Computed values

At the PW91 level, hexagonal diamond Si(11-20) (3.8 Å thick hydrogen-passivated film) shows a VBM depth below vacuum of 5.7 eV.
According to DFT-PBE, HgCdTe₂(11-20) (R3m, rhombohedral) (7.0 Å thick film) has a VBM depth below vacuum of 5.1 eV.
At the r2SCANh level, ZnGeN₂(11-20) (R3m, rhombohedral) (9.7 Å thick film) shows a VBM depth below vacuum of 5.9 eV.
According to DFT-HSE06, a (110) surface slab of HgSe (slab thickness of about 9 Å) has a VBM depth below vacuum of 5.8 eV.
According to SCAN, the (001) surface of zincospiroffite (Zn₂Te₃O₈) (11.5 Å thick film) has a VBM depth below vacuum of 6.1 eV.
According to DFT-PBE, O3-CoNaO₂(11-20) (5.8 Å thick film) has a VBM depth below vacuum of 3.4 eV.
At the rev-vdW-DF2 level, a nanosheet of CdCl₂ (R-3m, rhombohedral) (thickness 1 layer) shows a VBM depth below vacuum of 8.1 eV.
According to HSE06@PBE, a nanosheet of SnSSe (Cm, monoclinic) (layer count 2) (remark: doubtful) has a VBM depth below vacuum of 6.4 eV.
According to PBE+D4, Al₂InAsSb₂(010) (Cm, monoclinic) (8.7 Å thick film) has a VBM depth below vacuum of 4.9 eV.
According to DFT-PBE, Na₃ClI₂(11-20) (P-3m1, trigonal) (8.8 Å thick film) has a VBM depth below vacuum of 5.8 eV.
At the DFT-r2SCAN level, the (10-10) surface of hexagonal diamond Sn (P63/mmc) (8.0 Å film, hydrogen-capped) shows a VBM depth below vacuum of 4.7 eV.
At the DFT-PBE level, a nanosheet of MoWS₃Te (remark: doubtful) shows a VBM depth below vacuum of 5.9 eV.
According to RPBE, the (11-20) surface of TiSiC2 (P3m1) (8.1 Å film) has a VBM depth below vacuum of 4.2 eV.
According to HSE06@PBE, the (100) surface of MgSiO3 (C2/m) (5.2 Å film) has a VBM depth below vacuum of 7.8 eV.
At the WC level, wurtzite CdSe(11-20) (8.6 Å thick film) shows a VBM depth below vacuum of 5.8 eV. In experiments on CdSe (P63mc), the ionisation energy is 6.62 eV (photoemission).
According to HSE06@PBE, HgCs₂O₂(110) (I4/mmm, tetragonal) (9.6 Å thick film) has a VBM depth below vacuum of 4.9 eV.
According to PBE+D3(BJ), CaFCl(11-20) (P6₃/mmc, hexagonal) (7.8 Å thick film) has a VBM depth below vacuum of 7.1 eV.
At the DFT-PBEsol level, the (11-20) surface of Al2PAs (R3m) (17.7 Å film) shows a VBM depth below vacuum of 5.5 eV.
At the HSEsol level, Hg₃Cd₂Se₂Te₃(010) (Cm, monoclinic) (6.9 Å thick film) shows a VBM depth below vacuum of 5.7 eV.
At the DFT-HSE06 level, the (110) surface of SnPbS2 (P4/mmm) (5.9 Å film) shows a VBM depth below vacuum of 4.6 eV.
At the DFT-PBEsol level, the (010) surface of InAl3As4 (Cm) (10.2 Å film) shows a VBM depth below vacuum of 5.3 eV.
According to DFT-PBEsol, B3 AlAs(110) (10.1 Å thick film) has a VBM depth below vacuum of 5.3 eV. As measured, AlAs (F-43m) has an ionisation energy of 6 eV.
At the HSE06@PBE level, InKS₂(110) (I-42d, tetragonal) (5.1 Å thick film) shows a VBM depth below vacuum of 5.9 eV.
At the DFT-PBEsol level, chalcopyrite MgSiAs₂(110) (8.4 Å thick film) shows a VBM depth below vacuum of 5.2 eV.